ordered MnSi0.5Ge0.5 [P21] by PET-OMat-S (machine-learned potential) -> volume per atom 12.6 Å³ per atom
CoCsS2 [R3m] by MACE-MPA-0 (machine-learned potential) (remark: without LO-TO splitting) -> highest Γ-point phonon frequency 316 cm^-1
chalcopyrite GaAgS2 by DFT-PBEsol -> conduction-band effective mass 0.13 m_e
PdPt2TeSe5 [Cm] by WC (remark: doubtful) -> near-Fermi-level density of states (DOS, window half-width ≈ 0.2 eV) 0.319 states/eV per atom
YRuH6 [C2/m] by DFT (r2SCAN) -> average distance from the Ru site to its 6 nearest neighbors 1.670 angstrom
zinc-blende Si0.5Sn0.5, -0.75% (111) biaxial strain by SCAN0 -> calculated band gap 1.79 eV
Zn2Hg4MgSe7 [Imm2] by hybrid DFT (HSE06) -> calculated smallest direct gap 0.747 eV
Zn4ScZr [P63mc] by DFT (LDA) -> near-Fermi-level density of states (DOS, window half-width ≈ 0.4 eV) 0.978 states/eV per atom
PtCuNb16 [Cmmm], +2.4% (010) biaxial strain by HISS+SOC -> near-Fermi-level density of states (DOS, window half-width ≈ 0.4 eV) 0.779 states/eV per atom
CoTa7 [Im-3m], lattice parameters set to V7Co values by HISS -> net magnetic moment μ 0.08 μB per atom
AgNCO [P21/m], at 1.5 GPa by HSE06+D3 -> volume per atom 14.6 Å³ per atom; vs experimental value: AgNCO (P21/m) at ambient pressure: volume = 14.89 Å³/atom (diffraction)
SrCaPd8Sn4 [I422] by SevenNet-0 (machine-learned potential) -> lowest optical phonon frequency at Γ (imaginary shown as negative) 43.61 cm^-1